## GeO<sub>2</sub> in C2/m
SevenNet-l3i5 (machine-learned potential) results
volume: 22.1 Å³/atom
experiment: GeO2 (P42/mnm): volume 9.26 Å³/atom (diffraction)

## KCdCO3Cl in P-6m2
r²SCAN results
volume: 16.4 Å³/atom

## CdSiAs<sub>2</sub> in Ama2
GGA-PBEsol results
volume: 24.2 Å³/atom

## MgLaZn<sub>2</sub>In in F222, atomic ordering with I-4m2 symmetry
GGA-PBEsol results
volume: 21.8 Å³/atom

## Hf<sub>3</sub>Co<sub>2</sub>Pd<sub>2</sub>Si<sub>5</sub> in Pmm2
GGA-PBEsol results
volume: 16.1 Å³/atom

## Pb<sub>3</sub>GeO<sub>8</sub> in P2, under biaxial strain of -3% in the (001) plane
PET-OMat-S (machine-learned potential) results
volume: 12.7 Å³/atom

## C<sub>30</sub>H<sub>12</sub>O<sub>4</sub> in P-1, external pressure of 8 GPa
rVV10 results
volume: 7.7 Å³/atom
experiment: C30H12O4 (P-1) at ambient pressure: volume 9.88 Å³/atom (298 K, diffraction)

## Al<sub>2</sub>Se<sub>3</sub> in Pna2<sub>1</sub>
PET-MAD-S 1.6 (machine-learned potential) results
volume: 22.1 Å³/atom
experiment: Al2Se3 (Cc): volume 24.63 Å³/atom (diffraction)